Computed values

1. tantalum niobium oxide (TaNbO₅) (P2/m), biaxial ε_∥ = -0.5%, (100) plane: SevenNet-0 (machine-learned potential) cell volume per atom 12.8 Å3/atom
2. ordered PbGe₀.₅Si₀.₅O₄ (Cmm2), under biaxial strain of +1.5% in the (010) plane, other dimensions fixed: HSE06 calculated band gap E_g 0.90 eV
3. Al₄C₂Ge (R3m), at 3 GPa: r2SCAN cell volume per atom 13.9 Å3/atom
4. gadolinium iron germanide (GdFe₂Ge₂) (I4/mmm): PET-OMat-S (machine-learned potential) cell volume per atom 16.5 Å3/atom
5. indium silver oxide (InAgO) (Cmme): PBE density of states N(E) averaged over approximately E_F ± 0.2 eV 0.062 states/eV per atom
6. yttrium scandium aluminum nitride (Y₂Sc₂Al₃N₇) (R-3m): PBE calculated band gap E_g 0.36 eV
7. copper gallium oxide (CuGaO₂) (P6₃/mmc), same cell size and shape as CuInO₂: PBEsol (remark: without LO-TO splitting) highest-frequency Γ mode without LO–TO splitting 586 cm^-1 [measured: unstrained CuGaO2 (rhombohedral delafossite, R-3m): highest zone-centre phonon = 729 cm⁻¹ (Raman spectroscopy)]
8. Sn₂Si₄C₃Ge₃ (P3m1), biaxial ε_∥ = +3.6%, (0001) plane: r2SCAN+rVV10 density of states N(E) averaged over approximately E_F ± 0.4 eV 0.153 states/eV per atom